First-principles data

In4P2BiSb [P-4m2, tetragonal] by MS0 => volume per atom 31 Å3/atom
Al2Ba [Fd-3m, cubic] by GGA-PBEsol => volume per atom 25 Å3/atom
GaNiFe2 inverse Heusler alloy by PET-OMat-S (machine-learned potential) => volume per atom 12 Å3/atom [expt.: GaNiFe2 (Fm-3m): volume = 12.07 Å³/atom (diffraction)]
CoLaGe [P4/nmm, tetragonal] by r²SCAN => volume per atom 21 Å3/atom [expt.: volume = 20.60 Å³/atom (diffraction)]
Ru3Ta [P63/mmc, hexagonal] by vdW-DF-C09 => volume per atom 14 Å3/atom
ordered LaIn0.5Ga0.5 [P4/mmm, tetragonal] by GGA-PBEsol => volume per atom 27 Å3/atom
rhombohedral molybdenum disulfide by r2SCAN+D3(BJ) => volume per atom 18 Å3/atom [expt.: volume = 17.68 Å³/atom (diffraction)]
TiZrHf2O8 [Cmm2, orthorhombic], -2.4% equibiaxial strain in (001) by r2SCAN+rVV10 => volume per atom 12 Å3/atom
TiSc2N3 [P-3m1, trigonal] by rMS-RPBEl => volume per atom 11 Å3/atom
ZnCdMg2Te4 [R3m, rhombohedral] by r²SCAN => volume per atom 33 Å3/atom
Hf3CN2 [Immm, orthorhombic] by PET-OMAD-S (machine-learned potential) => volume per atom 12 Å3/atom
CuPtZr4 [Cmmm, orthorhombic] by optPBE-vdW => volume per atom 20 Å3/atom
GaPdZr [Cm, monoclinic] by HISS => volume per atom 17 Å3/atom
ordered PbSe1.25S0.75 [Cm, monoclinic] by DFT-LDA => volume per atom 26 Å3/atom
β-MoB [Cmcm] by HSE => volume per atom 10 Å3/atom [expt.: MoB (I41/amd): volume = 10.23 Å³/atom (diffraction)]
W3N2 [R-3c, rhombohedral] by HISS+SOC => volume per atom 11 Å3/atom